{"compound": "SrLa2S2F4", "space_group": "I4/mmm", "system": "+1% biaxial strain in the (001) plane", "method": "PET-MAD-S 1.6 (machine-learned potential)", "volume [Å3/atom]": 18.3}
{"compound": "cubic Ti6PdPt", "space_group": "Pm-3", "method": "PET-OMat-S (machine-learned potential)", "volume [Å3/atom]": 16.1}
{"compound": "tetragonal Li2LaAlO4", "space_group": "I-42m", "method": "PBEsol", "volume [Å3/atom]": 11.1}
{"compound": "tetragonal CaLaYAg", "space_group": "P4mm", "method": "optPBE-vdW", "volume [Å3/atom]": 31.1}
{"compound": "Mg2Ni4AsP3", "space_group": "Amm2", "method": "MACE-MPA-0 (machine-learned potential)", "volume [Å3/atom]": 14.1}
{"compound": "monoclinic BaGeAs2O8", "space_group": "C2/m", "method": "vdW-DF2", "volume [Å3/atom]": 15.2}
{"compound": "K2S", "space_group": "Fm-3m", "method": "LDA", "volume [Å3/atom]": 31.1, "measured": "volume = 33.65 Å³/atom (diffraction)"}
{"compound": "HgZn4STe4", "space_group": "R3m", "method": "HSE06", "volume [Å3/atom]": 28.3}
{"compound": "monoclinic Mg6Ti2NbPb3", "space_group": "C2/m", "method": "SevenNet-0 (machine-learned potential)", "volume [Å3/atom]": 21.4}
{"compound": "NaC", "space_group": "Immm", "method": "r²SCAN", "volume [Å3/atom]": 17.5, "measured": "volume = 18.05 Å³/atom (diffraction)"}
{"compound": "delafossite silver indium oxide", "space_group": "R-3m", "system": "uniaxial [1-100] strain of +1.2%", "method": "PET-OMat-S (machine-learned potential)", "volume [Å3/atom]": 15.5, "measured": "unstrained AgInO2 (R-3m): volume = 14.63 Å³/atom (diffraction)"}
{"compound": "trigonal Ti2Sn3S7Se3", "space_group": "P3m1", "system": "uniaxial [11-20] strain of +1.5%", "method": "r2SCAN+D3(BJ)", "volume [Å3/atom]": 22.6}